formula & symmetry & theory & theoretical smallest direct gap [eV] & measured \\
\hline
ordered Mg0.25Zn0.75O & P-4m2 & HSE06 & 2.792 & Mg0.25Zn0.75O (alloy, P63mc): band gap = 3.83 eV (film, optical absorption) \\